PBEsol gives Tl<sub>6</sub>MoO<sub>12</sub> [R-3] a cell volume per atom of 13.6 Å3/atom.

BEEF-vdW gives RbSnH<sub>2</sub> [C2] a cell volume per atom of 31.5 Å3/atom.

r²SCAN gives tetragonal silicon(IV) sulfide [I-42d] (biaxially strained by +0.8% in the (100) plane) a cell volume per atom of 22.5 Å3/atom. Measurements on unstrained SiS2 (I-42d) find a volume of 21.34 Å³/atom (diffraction).

PET-OMat-S (machine-learned potential) gives Cd<sub>2</sub>Ag<sub>3</sub> [Immm] (-3% [001] uniaxial strain) a cell volume per atom of 19.0 Å3/atom.

HSE06 predicts that A15 elemental iron has a cell volume per atom of 12.7 Å3/atom. As measured, Fe (Im-3m) has a volume of 11.64 Å³/atom (10 K, diffraction).

optB88-vdW predicts that Sc3Ru2Al [P4/mmm] has a cell volume per atom of 17.4 Å3/atom.

PET-MAD-S 1.6 (machine-learned potential) gives TiAg2In4 [P4/mmm] a cell volume per atom of 21.2 Å3/atom.

BLYP gives c-boron monophosphide (biaxially strained by -1% in the (110) plane) a cell volume per atom of 12.0 Å3/atom. Experiment gives unstrained BP (F-43m) a volume of 11.68 Å³/atom (diffraction).

HSE03 predicts that Sn<sub>2</sub>GeSe<sub>2</sub>S [Cm] has a cell volume per atom of 25.9 Å3/atom.

r²SCAN predicts that ordered Sn<sub>0.375</sub>Ge<sub>0.625</sub> [Cm] has a cell volume per atom of 27.3 Å3/atom.

PBEsol predicts that Ti<sub>3</sub>Li [P4/mmm] has a cell volume per atom of 17.4 Å3/atom.

PET-OMat-S (machine-learned potential) predicts that TaCu2Zn3 [P4/mmm] has a cell volume per atom of 14.0 Å3/atom.

revTPSS gives SrHgAsH [P3m1] a cell volume per atom of 21.1 Å3/atom.

BEEF-vdW predicts that Mg<sub>2</sub>RhAl<sub>2</sub>In [C2/m] has a cell volume per atom of 18.7 Å3/atom.

HSE06 gives PbMg<sub>2</sub>H<sub>6</sub> [P4/mmm] a cell volume per atom of 12.7 Å3/atom.

r²SCAN predicts that InTa<sub>3</sub>B<sub>8</sub> [P6/mmm] has a cell volume per atom of 10.6 Å3/atom.

LDA predicts that tetragonal PbTiO3 [P4mm] (+2% biaxial strain in the (110) plane) (remark: doubtful: it relaxed to a cell whose proportions differ from the given one's by over 8%) has a cell volume per atom of 12.4 Å3/atom. In experiments on unstrained PbTiO3 (P4mm), the volume is 12.68 Å³/atom (298 K, diffraction).

r²SCANh gives copper aluminium diselenide (CuAlSe<sub>2</sub>) [P4<sub>2</sub>/m] (biaxially strained by +0.75% in the (001) plane) a cell volume per atom of 26.8 Å3/atom. In the lab, unstrained CuAlSe2 (I-42d) shows a volume of 21.54 Å³/atom (diffraction).

r²SCAN-L gives L12 Ni<sub>3</sub>Ge [Pm-3m] (+1.6% [111] uniaxial strain) a cell volume per atom of 11.3 Å3/atom.

HSE06+D3(BJ) predicts that AsOF [Cc] has a cell volume per atom of 16.5 Å3/atom.

SevenNet-l3i5 (machine-learned potential) predicts that Li<sub>3</sub>LaAs<sub>2</sub> [P-3m1] has a cell volume per atom of 19.4 Å3/atom.

MACE-MPA-0 (machine-learned potential) gives TaV<sub>3</sub>Zn<sub>2</sub>C<sub>2</sub> [P3m1] a cell volume per atom of 12.9 Å3/atom.

PBEsol gives Naples yellow (Pb<sub>2</sub>Sb<sub>2</sub>O<sub>7</sub>) [C2/m] a cell volume per atom of 18.3 Å3/atom. In experiments on Pb2Sb2O7 (Fd-3m), the volume is 12.78 Å³/atom (diffraction).

WC gives ordered Hf<sub>1.5</sub>Zr<sub>0.5</sub>CN [P4mm] a cell volume per atom of 12.0 Å3/atom.